formula; space group; case; functional; result; measured
MnP-type PdGe; Pnma; at 5 GPa; r2SCAN meta-GGA; "length of lattice vector a 5.689 Å; lattice parameter b 3.539 Å; c lattice constant 6.204 Å; theoretical density 9.520 g cm⁻³; average nearest-neighbour interatomic distance 2.476 Å; distance from palladium to the closest atom in its first coordination shell 2.476 Å"; PdGe (Pnma): a = 5.782, b = 3.481, c = 6.259 Å (on the paper's own axes)
AgCu4NiSn2; Pm, monoclinic; -; DFT (PBEsol); V/N 14.4 Å^3/atom; -